Calculated properties

Co3 Fe4 Pt1 (space group P4/mmm, No. 123) by revPBE => magnetization M 2.15 μB per atom
anticotunnite Na2S by MACE-MPA-0+D3(BJ) (machine-learned potential) => total-energy difference E − E_Fm-3m 20.22 meV per atom
Ga2AlP2As (space group P3m1) by PET-OMat-S (machine-learned potential) => atomic volume 21.8 Å^3/atom
Cd1 Hg1 Se2 (space group P3m1, No. 156), 4 GPa by PBE => min. optical phonon freq. at Γ (imag. as negative) 17.81 1/cm
MnS (space group P63/mmc) by RPBE => highest spin moment of any atom 3.173 μB [measured: MnS (α, Fm-3m): ordered moment = 5 μB (for Mn, 4.2 K)]
BiCuSeO (space group P4/nmm), -2% biaxial strain in the (110) plane by PET-OMat-S (machine-learned potential) (remark: without LO-TO splitting) => highest-frequency Γ mode without LO–TO splitting 439 1/cm
Mo3 Se3 Te5 Ti1 (space group P3m1, No. 156) by LDA (remark: doubtful: it includes the strain energy of another functional's geometry) => formation energy -0.51 eV atom⁻¹
Al2 As1 B2 Sb3 (space group R3m, No. 160) by PBE => atomic volume 22.8 Å^3/atom
As2 B1 Ga1 (space group R3m, No. 160) by PBEsol => unit-cell edge length a 3.690 Å, c lattice constant 18.48 Å, mass density 5.266 g/cc, ⟨dNN⟩ 2.177 Å, minimum distance from B to its nearest neighbors 2.064 Å, longest B–neighbour distance in the first coordination sphere 2.223 Å
As2 Cr1 Ni1 Se6 (space group C2, No. 5), 2 GPa by rev-vdW-DF2 => magnetization M 0.20 μB per atom
PdCoOS (space group R3m), -1% biaxial strain in the (11-20) plane by PBEsol => Fermi velocity averaged over the Fermi surface 2.977 10⁵ m/s, strain energy per atom 2.876 meV per atom, average of the two in-plane principal stresses (tension taken as positive) -3.704 GPa
MoCoSi (space group F-43m) by PBEsol => min. optical phonon freq. at Γ (imag. as negative) 274.2 1/cm
Ge1 N8 Si5 (space group I-4, No. 82), +1.5% strain applied along the [110] axis by HSE06@PBE => theoretical minimum direct band gap 5.386 eV
Cu2 S1 (space group Pn-3m, No. 224) by r²SCAN => atomic volume 19.7 Å^3/atom [measured: Cu2 S1 (P43212): volume = 15.02 Å³/atom (diffraction)]
As1 In2 N1 (space group R3m, No. 160) by optB88-vdW => theoretical band gap 0.00 eV
ZnTe2O5 (space group Pbcn) by PBEsol => harmonic mean of the directional hole effective masses 0.664 m₀, VRH shear modulus G 31.28 GPa, aggregate Young's modulus Y (VRH) 81.36 GPa, Poisson's ratio (Hill) 0.300, polycrystalline longitudinal sound velocity 4.368 km s⁻¹
Ge1 Si1 W1 (space group I4mm, No. 107), under biaxial strain of -2% in the (001) plane by PBEsol => lattice strain Δd/d0 of the (001) planes 0.964 %
Ta1 W1 (space group Cmmm, No. 65), under biaxial strain of -2.4% in the (100) plane by PBE => theoretical band gap 0.00 eV
Sc2GaAlO6 (space group Cm), at 7.5 GPa by PET-OMat-S (machine-learned potential) => atomic volume 10.8 Å^3/atom
Zn2AsI (space group R3m) by vdW-DF-C09 => harmonic mean of the directional hole effective masses 0.144 m₀, VRH shear modulus G 14.44 GPa, aggregate Young's modulus Y (VRH) 38.81 GPa, elastic stiffness constant C11 92.04 GPa, elastic stiffness constant C12 42.52 GPa
B2 RuAl (space group Pm-3m, No. 221), -1% strain applied along the [111] axis by PET-OMAD-S (machine-learned potential) (remark: without LO-TO splitting) => highest-frequency Γ mode without LO–TO splitting 332 1/cm
Au2 Cu1 In1 Sn2 (space group Immm, No. 71) by PBEsol => formation energy -0.10 eV atom⁻¹
Hf1 O8 Ti1 Zr2 (space group Cm, No. 8), under biaxial strain of +1.5% in the (010) plane by PET-OMat-S+D3(BJ) (machine-learned potential) => strain energy per atom 5.847 meV per atom, average of the two in-plane principal stresses (tension taken as positive) 4.462 GPa
O6 Sr1 Ti1 Y2 (space group R32, No. 155) by MACE-MPA-0+D3(BJ) (machine-learned potential) => formation energy -3.24 eV atom⁻¹